Calculations on NaPd6TlB2 in P6/mmm with r2SCAN meta-GGA yield a calculated band gap E_g of 0.0 eV. Experimentally, CdSb (Pbca) has a density of 6.72 g/cm³. Calculations on CdSb in Pbca with r²SCAN+rVV10 yield a density ρ of 6.74 g cm⁻³, a signed distance to the hull of all other phases (positive above) of -40 meV atom⁻¹ and a cohesive energy of 2.14 eV/atom. Calculations on LaSe2 in P21/c, monoclinic with r²SCAN+rVV10 yield an enthalpy of formation of -2.0 eV/atom. With r²SCAN+rVV10, we obtain for Hg2Mn4P6Sr3 in C2/m, monoclinic an enthalpy of formation of -0.7 eV/atom. Calculations on Ge3K2LuZn3 in P3m1, trigonal with r2SCAN meta-GGA yield a net spin moment of 0.0 μB per atom. Calculations on Cu2KS2 in I4/mmm, tetragonal with r2SCAN meta-GGA yield a mean atomic volume of 19 Å3/atom. Calculations on B2NaO6Ta in P-3, trigonal with HSE06 hybrid DFT yield a calculated direct gap E_g^dir of 4.64 eV, a density ρ of 3.92 g cm⁻³ and a signed distance to the hull of all other phases (positive above) of 56 meV atom⁻¹. With r²SCAN+rVV10, we obtain for TlMgVO4 in Pnma a calculated band gap E_g of 2.1 eV. As measured, CCuNS (Pbca) has a volume of 16.53 Å³/atom (diffraction). Calculations on 3R beta-CCuNS with r²SCAN+rVV10 yield a mean atomic volume of 17 Å3/atom. Calculations on AuKMn2P2 in I4mm, tetragonal with HSE06 hybrid DFT yield a calculated direct gap E_g^dir of 1.24 eV. With r2SCAN meta-GGA, we obtain for Ca7Mg5Te4O24 in P-4 a net spin moment of 0.0 μB per atom. Experiment gives AsCo (Cmcm) a volume of 13.43 Å³/atom (diffraction). With r2SCAN meta-GGA, we obtain for NiAs-type AsCo a mean atomic volume of 13 Å3/atom. With r2SCAN meta-GGA, we obtain for Ca4N4Ti in P-1, triclinic a calculated Kane energy at the minimum direct band gap of 0.08 eV. As measured, CuGaS2 (I-42d) has a hole mass of 0.69 m_e (single crystal, Hall-effect analysis). With r²SCAN, without spin-orbit coupling, averaged at 300 K, we obtain for chalcopyrite CuGaS2 in I-42d, tetragonal a direction-averaged hole mass of 0.91 m_e. With r2SCAN meta-GGA, we obtain for CuIn in P63/mmc, hexagonal a density ρ of 7.95 g cm⁻³, a signed distance to the hull of all other phases (positive above) of 72 meV atom⁻¹, a cohesive energy of 3.14 eV/atom and a density of states at the Fermi level of 0.43 per eV per atom. With r²SCAN+rVV10, we obtain for S6Sb2SnTl2 in P-3, trigonal an enthalpy of formation of -0.4 eV/atom. With anisotropic Eliashberg theory in PBEsol, we obtain for BaPd in Cmcm a superconducting critical temperature T_c (anisotropic Migdal–Eliashberg) of 0.0 K. With r2SCAN meta-GGA, we obtain for GePt3 in I4/mcm, tetragonal a net spin moment of 0.0 μB per atom. Calculations on Ir15Li2Mo3 in C2/m, monoclinic with DFT (PBEsol) yield a mean atomic volume of 14 Å3/atom. With r2SCAN meta-GGA, we obtain for LaRhSi3 in I4mm, tetragonal a mean atomic volume of 18 Å3/atom. Calculations on RaBaBi in I4/mmm with anisotropic Eliashberg theory in r²SCAN yield a T_c (anisotropic Eliashberg, r2SCAN) of 0.0 K. Calculations on HoAlSiO in P4/nmm with DFT (PBEsol) (remark: 4f moments left out) yield a net spin moment of 0.0 μB per atom. With r²SCAN+U, we obtain for Li2NiO3 in C2/m, monoclinic a calculated band gap E_g of 1.6 eV. With r2SCAN meta-GGA, we obtain for AuH3Mg3Pt2 in Pmmm, orthorhombic a net spin moment of 0.0 μB per atom.